Computed values

With r²SCAN+rVV10, we obtain for C9H14N4O (P-1, #2) a volume per atom of 8.0 Å³ per atom.

Calculations on Zr3Fe2Zn3 intermetallic (P-62m, #189) with DFT-r2SCAN yield a volume per atom of 17.1 Å³ per atom.

With r²SCAN+rVV10, we obtain for the barium phosphide Ba5P8 (C2/m, #12) a volume per atom of 29.6 Å³ per atom.

With DFT-r2SCAN, we obtain for the sodium platinum boride NaPt3B (P6/mmm, #191) a volume per atom of 14.8 Å³ per atom. Experimentally, it has a volume of 14.67 Å³/atom (diffraction).

With DFT-r2SCAN, we obtain for the strontium palladium gold arsenide Sr2PdAuAs2 (P-6m2, #187) a volume per atom of 24.3 Å³ per atom.

Calculations on the rubidium protactinium vanadium oxide RbPaV2O7 (P4/mmm, #123) with DFT-r2SCAN yield a volume per atom of 13.4 Å³ per atom.

With r²SCAN+rVV10, we obtain for La2Ge2Bi (P4/mbm, #127) a volume per atom of 27.1 Å³ per atom.

Calculations on Ga2ZnTeS3 (P1, #1) with DFT-r2SCAN yield a volume per atom of 23.4 Å³ per atom.